When Ni2Cu5 (Immm) is calculated with EAM (force field), the volume is 11.6 Å³/atom.

We ran PBEsol on scheelite dysprosium vanadate and found that its volume is 11.6 Å³/atom. As measured, DyVO4 (I41/amd) has a volume of 13.42 Å³/atom (diffraction).

When Sb2Si3S9 (No. 176) is calculated with HSE06, the volume is 27.5 Å³/atom.

We ran r2SCAN on thallium metaphosphate (TlPO3) (No. 14) and found that its volume is 16.4 Å³/atom.

We ran Stillinger-Weber (force field) on Cd2ZnSe3 (Cmc21) and found that its volume is 25.9 Å³/atom.

When TiPt4 (No. 74) is calculated with PET-OMat-S (machine-learned potential), the volume is 15.8 Å³/atom.

We ran MACE-MPA-0 (machine-learned potential) on Ti3Ru2 (No. 123) and found that its volume is 15.0 Å³/atom.

When AgGaSe2O8 (No. 12) is calculated with HSE06, the volume is 14.2 Å³/atom.

We ran r2SCAN on Ca2LaYGa4Si2Ge2 (No. 12) and found that its volume is 22.1 Å³/atom.

We ran r2SCAN+rVV10 on TaCo8 (I4/mmm) and found that its volume is 11.3 Å³/atom.

We ran HSE06 on Ti6V6CrCu2 (No. 69) and found that its volume is 14.3 Å³/atom.

When Ti4Si5Ge3 (Cm) is calculated with r2SCAN, the volume is 14.9 Å³/atom.

When HfNb2WSi2 (No. 42) is calculated with PBEsol, the volume is 16.0 Å³/atom.

When yttrium(III) telluride (Y2Te3) (No. 70) is calculated with r2SCAN, the volume is 35.4 Å³/atom.

When CuSiAsS (R3m) is calculated with PBEsol, the volume is 18.7 Å³/atom.

When LiCaTlSn (No. 216) is calculated with PBEsol, the volume is 24.5 Å³/atom.